First-principles data

formula & symmetry & case & theory & remark & result & experiment \\
\hline
TeMoO6 & Pm, No. 6 & - & rVV10 & - & crystal density 5.308 g cm⁻³; mean nearest-neighbour (NN) spacing 1.849 Å; a 3.867 Å; unit cell dimension b 3.849 Å; lattice constant c 6.962 Å; β (conventional cell) 105.3 degrees & - \\
Rb2PdBr4 & P4/mmm, No. 123 & - & GGA-PBEsol & - & crystal density 3.898 g cm⁻³; mean nearest-neighbour (NN) spacing 2.737 Å; a 7.488 Å; lattice constant c 4.536 Å; ⟨d⟩ from the Rb site to its 8 NNs 3.492 Å & - \\
LiNbO3-type ZnSnO3 & R3c, No. 161 & - & GGA-PBEsol & doubtful & crystal density 6.827 g cm⁻³; mean nearest-neighbour (NN) spacing 2.007 Å; minimum distance from Sn to any other atom 2.050 Å & - \\
MgZn2S3 & Pmm2, No. 25 & - & GGA-PBE & - & crystal density 3.292 g cm⁻³; mean nearest-neighbour (NN) spacing 2.377 Å; a 3.906 Å; unit cell dimension b 11.73 Å; lattice constant c 5.531 Å; ⟨d⟩ from the S site to its 4 NNs 2.395 Å & - \\
ordered Sc0.5Al0.5N & P3m1, No. 156 & - & DFT-LDA & - & crystal density 3.485 g cm⁻³; mean nearest-neighbour (NN) spacing 1.923 Å; a 3.305 Å; lattice constant c 5.034 Å; ⟨d⟩ from the Sc site to its 4 NNs 2.029 Å & - \\
BiScO3 & R3c, No. 161 & - & GGA-PBE & - & crystal density 7.111 g cm⁻³; mean nearest-neighbour (NN) spacing 2.113 Å; a 5.780 Å; lattice constant c 14.62 Å; ⟨d⟩ from the Sc site to its 6 NNs 2.143 Å & - \\
HgS & P63mc, No. 186 & input structure: variant 2 in space group P63mc & r2SCAN meta-GGA & - & crystal density 7.376 g cm⁻³; mean nearest-neighbour (NN) spacing 2.571 Å; a 4.200 Å; lattice constant c 20.57 Å; minimum distance from Hg to any other atom 2.570 Å & HgS (phase not stated): density = 8.09 g/cm³ \\
WTa2Ge2Si4 & C2 & - & GGA-PBE & - & crystal density 9.930 g cm⁻³; mean nearest-neighbour (NN) spacing 2.580 Å; a 4.808 Å; unit cell dimension b 8.418 Å; lattice constant c 6.638 Å; β (conventional cell) 90.13 degrees & - \\
Na2RuO3 & C2/m, No. 12 & - & GGA-PBE & - & crystal density 4.670 g cm⁻³; mean nearest-neighbour (NN) spacing 2.127 Å; a 5.472 Å; unit cell dimension b 9.479 Å; lattice constant c 5.666 Å; β (conventional cell) 109.3 degrees & - \\
Ge2SbAlS5 & P3m1, No. 156 & - & rev-vdW-DF2 & - & crystal density 4.086 g cm⁻³; mean nearest-neighbour (NN) spacing 2.585 Å; a 3.739 Å; lattice constant c 15.25 Å; avg. 1NN shell distance (S site) 2.667 Å & - \\
NbWTe4 & P-6m2, No. 187 & - & rVV10 & - & crystal density 7.966 g cm⁻³; mean nearest-neighbour (NN) spacing 2.804 Å; a 3.664 Å; lattice constant c 14.11 Å; ⟨d⟩ from the Te site to its 3 NNs 2.804 Å & - \\
CuGaSe2 & P4/mmm, No. 123 & - & GGA-PBEsol & - & crystal density 6.785 g cm⁻³; mean nearest-neighbour (NN) spacing 2.589 Å; a 3.710 Å; lattice constant c 5.177 Å; minimum distance from Cu to any other atom 2.589 Å & CuGaSe2 (chalcopyrite, I-42d): density = 5.56 g/cm³ \\
wurtzite InP & - & - & GGA-PBEsol & - & crystal density 4.782 g cm⁻³; mean nearest-neighbour (NN) spacing 2.541 Å; a 4.146 Å; lattice constant c 6.804 Å; ⟨d⟩ from the In site to its 4 NNs 2.543 Å & InP (F-43m): density = 4.78 g/cm³ (single crystal, 298 K); InP (P63mc): a = 4.142, c = 6.801 Å (nanostructure, X-ray diffraction) \\
Mg2BeZnTe4 & R3m, No. 160 & - & GGA-PBE & - & crystal density 4.360 g cm⁻³; mean nearest-neighbour (NN) spacing 2.639 Å; a 4.378 Å; lattice constant c 43.59 Å; ⟨d⟩ from the Be site to its 4 NNs 2.581 Å & - \\
TaWCN & P31m, No. 157 & - & GGA-PBEsol & - & crystal density 15.40 g cm⁻³; mean nearest-neighbour (NN) spacing 2.189 Å; a 5.051 Å; lattice constant c 5.723 Å; ⟨d⟩ from the W site to its 6 NNs 2.171 Å & - \\
LiNbS3 & C2/m & at 16 GPa & GGA-PBEsol & - & crystal density 4.387 g cm⁻³; mean nearest-neighbour (NN) spacing 2.347 Å; minimum distance from Nb to any other atom 2.367 Å & - \\
vacancy-ordered double perovskite Cs2SnCl6 & - & -3% (001) biaxial strain & GGA-PBEsol & - & crystal density 3.707 g cm⁻³; mean nearest-neighbour (NN) spacing 2.693 Å; smallest first-neighbour distance of tin 2.441 Å; largest Sn–ligand distance in the first coordination shell 2.463 Å; lattice strain Δd/d_0 of the (001) planes 2.799 % & - \\
NaCrF3 & Cmcm & - & GGA-PBE & - & crystal density 3.446 g cm⁻³; mean nearest-neighbour (NN) spacing 2.151 Å; a 3.271 Å; unit cell dimension b 10.18 Å; lattice constant c 7.639 Å; ⟨d⟩ from the Cr site to its 6 NNs 2.114 Å & - \\
spinel NiCo2S4 & - & -3% uniaxial deformation along [001] & GGA-PBEsol & - & crystal density 5.263 g cm⁻³; mean nearest-neighbour (NN) spacing 2.149 Å; smallest first-neighbour distance of cobalt 2.199 Å; largest Co–ligand distance in the first coordination shell 2.219 Å; mean transverse strain ε_trans 0.986 % & - \\
FeAs & P63/mmc, No. 194 & - & GGA-PBEsol & not the ground state & crystal density 8.045 g cm⁻³; mean nearest-neighbour (NN) spacing 2.399 Å; a 3.587 Å; lattice constant c 4.845 Å; ⟨d⟩ from the As site to its 6 NNs 2.399 Å & FeAs (Pnma): density = 7.85 g/cm³ (300 K) \\
GePb2 & I-4m2, No. 119 & - & GGA-PBE & - & crystal density 7.315 g cm⁻³; mean nearest-neighbour (NN) spacing 2.848 Å; a 4.651 Å; lattice constant c 20.44 Å; ⟨d⟩ from the Pb site to its 4 NNs 2.921 Å & - \\
CaF2-type CoSi2 & - & -1% (001) biaxial strain & GGA-PBEsol & - & crystal density 5.136 g cm⁻³; mean nearest-neighbour (NN) spacing 2.295 Å; smallest first-neighbour distance of silicon 2.295 Å; largest Si–ligand distance in the first coordination shell 2.295 Å; lattice strain Δd/d_0 of the (001) planes 1.267 % & unstrained CoSi2 (cubic, Fm-3m): density = 5 g/cm³ \\
NbTiMo2Te8 & Pmm2, No. 25 & - & rVV10 & - & crystal density 6.874 g cm⁻³; mean nearest-neighbour (NN) spacing 2.782 Å; a 3.669 Å; unit cell dimension b 13.93 Å; lattice constant c 6.399 Å; ⟨d⟩ from the Nb site to its 6 NNs 2.827 Å & - \\
ordered Ga1.5Al0.5O3 & R32, No. 155 & R32 ordering, 38% unlike pairs & GGA-PBEsol & - & crystal density 5.838 g cm⁻³; mean nearest-neighbour (NN) spacing 1.906 Å; a 4.950 Å; lattice constant c 26.71 Å & - \\